## AlPO4 (aluminium orthophosphate) [I-4, #82], (001)-plane biaxial strain: +1%
GW (G0W0 from PBE) results
calculated minimum vertical band gap: 9.009 eV

## ZrSe2 [P-3m1]
HSE results
remark: doubtful: the step to a band edge, which was taken from another method's bands, may not hold here
calculated minimum vertical band gap: 1.663 eV
measured: smallest direct gap = 1.61 eV